TiV2C [I4/mmm, tetragonal] was studied in r2SCAN+rVV10, where its calculated band gap equals 0.00 eV. AgTi2NbS6 [R-3, rhombohedral] was studied in HSE, where its calculated band gap equals 0.00 eV. Within HSE, α-BiB3O6 is found to have a calculated band gap of 5.29 eV. Experiment gives BiB3O6 (C2) a band gap of 4.55 eV (single crystal). LiSn2N3 [Cmc2_1, orthorhombic] was studied in r²SCAN, where its calculated band gap equals 1.28 eV.